Li5Ba6Cu5CdGe4Si2S24 (space group P1), P on S's site; the study of a defect (r2SCAN, against HSE06's band edges); defect's formation energy in mid-gap, under the growth that favours it: 1.05 eV; peak energy of the acceptor's emission: 1.49 eV
SrIr2P2 (space group P3_221, #154); r2SCAN+rVV10; formation energy: -1.02 eV/atom
FeNi7N (space group Pmma, #51); r²SCAN; shear modulus: 83 GPa; Young's modulus: 220 GPa
NaLi4H5 (space group R-3m, #166); r²SCAN; shear modulus: 35 GPa; Young's modulus: 78 GPa
Li10Ca4CdSi5S20 (space group I222, #23); r2SCAN+rVV10; volume: 19.0 Å³/atom
NiAg2Sn3 (space group P6_3/mmc, #194); r2SCAN+rVV10; bulk modulus: 88 GPa
Ge2SiO6 (space group Ibam); r²SCAN; net magnetic moment: 0.00 μB/atom
K3Au3Br8 (space group C2/c, #15); r2SCAN+rVV10; bulk modulus: 19 GPa
CuTa2O6 (copper(II) tantalate) (space group P1, #1); r²SCAN; volume: 12.1 Å³/atom
Y2CdSe4 (space group Pnma, #62); HSE; calculated band gap: 2.72 eV
LiMg15Al2Te18 (space group P-1, #2), Na_Mg defect; r2SCAN, against HSE06's band edges; defect's donor level, below the conduction-band bottom: 1.37 eV; defect's acceptor level, above the valence-band top: 1.50 eV; defect's deepest level, from the nearer band edge: 1.37 eV
Ba4FeMo3O16 (space group P-4, #81); r2SCAN+U; volume: 16.5 Å³/atom
W3F16 (space group P-1, #2); r2SCAN+rVV10; formation energy: -2.82 eV/atom
Ca2Cd2ZrSi3O12 (space group I4_1/acd, #142); r²SCAN; formation energy: -2.84 eV/atom
BaPd (space group Cmcm, #63); r²SCAN; net magnetic moment: 0.00 μB/atom
CrVO2F6 (space group Cm, #8); HSE; calculated band gap: 3.86 eV
BaSc2IrGe (space group P4/nmm, #129); r²SCAN; density: 5.96 g/cm³; energy above competing phases: 32 meV/atom; cohesive energy: 5.08 eV/atom; states at Fermi level: 0.52 per eV per atom
1T-zirconium(IV) sulfide; r2SCAN+rVV10; bulk modulus: 38 GPa; vs experiment: bulk modulus = 32.7 GPa (powder, synchrotron XRD without pressure medium)
Fe3InN (space group Pm-3m); r²SCAN; density: 8.11 g/cm³; energy above competing phases: 92 meV/atom; cohesive energy: 4.22 eV/atom; states at Fermi level: 0.17 per eV per atom
Ba2Ni2GeP(100) surface (space group Cmc2_1, #36); r²SCAN; surface energy: 0.54 J/m2
Cu(NO3)2 (copper nitrate) (space group Cmc2_1, #36); r2SCAN+U; bulk modulus: 21 GPa
Al4Ge3O12 (space group P21212); r²SCAN; formation energy: -2.57 eV/atom
Ta3Al3C(331) surface (space group Fd-3m, #227); r²SCAN (remark: perhaps lowered by a distortion); surface energy: 2.31 J/m2
CaYPd6B(111) surface (space group F-43m, #216), slab: large; the study of adsorption in BEEF-vdW (on RPBE's structures); spread of the adsorption energy of O over BEEF-vdW's ensemble: 0.21 eV